First-principles data

compound, symmetry, case, functional, remark, result, measured
tetragonal BaTiO3, P4mm, -1% biaxial strain in the (001) plane, PBEsol, -, mean atomic volume 12.6 Å³/atom, "unstrained BaTiO3 (P4mm): volume 12.81 Å³/atom (298 K, diffraction)"
Ni7Al2Pb2, P-6m2, on the lattice of Ni7Al2Ge2, r2SCAN, -, mean density of states in a window of roughly ±0.4 eV centred on EF 0.467 states/eV per atom, -
ZrSi3O8, P-4m2, -, LAK, doubtful: it includes the strain energy of another functional's geometry, formation energy -3.11 eV/atom, -
AlN, P63/mmc, started as NiAs type, GW (G₀W₀@PBE), -, computed band gap Eg 6.24 eV, "AlN (adamantine, P63mc): band gap 6.2 eV (300 K)"